Compound, Symmetry, Case, Functional, Remark, Result, experimental value
Si3Ge3N8, "Pm, No. 6", -, LAK, doubtful: it includes the strain energy of another functional's geometry, enthalpy of formation -0.70 eV per atom, -
HfSSe, -, "neutral Se vacancy in a sheet, 36-atom cell", DFT-PBE, -, electron work function 4.80 eV, -
sodium selenate (Na2SeO4), "Fddd, No. 70", -, DFT-r2SCAN, -, mean atomic volume 13.7 Å^3/atom, volume 13.94 Å³/atom (diffraction)
AlN, F-43m, -, rev-vdW-DF2, -, Γ-point frequency of the computational cell's topmost phonon branch 702.0 cm⁻¹, -
HZO (HfZrO4), "I4_1/a, No. 88", "neutral oxygen vacancy (V_O), 24 atoms per supercell", DFT-r2SCAN, -, greatest distance moved by any host atom 0.224 Å, -
epsilon-Ag3Sn, -, "(100) slab, 9.5 Å thick film", PET-MAD-S 1.6 (machine-learned potential), -, surface formation energy 0.72 J/m2, -
Hf3C2N, "I4/mmm, No. 139", -, DFT-PBEsol, -, K0 269 GPa, -
Ga2TeS, R3m, -, rev-vdW-DF2, -, enthalpy of formation -0.46 eV per atom, -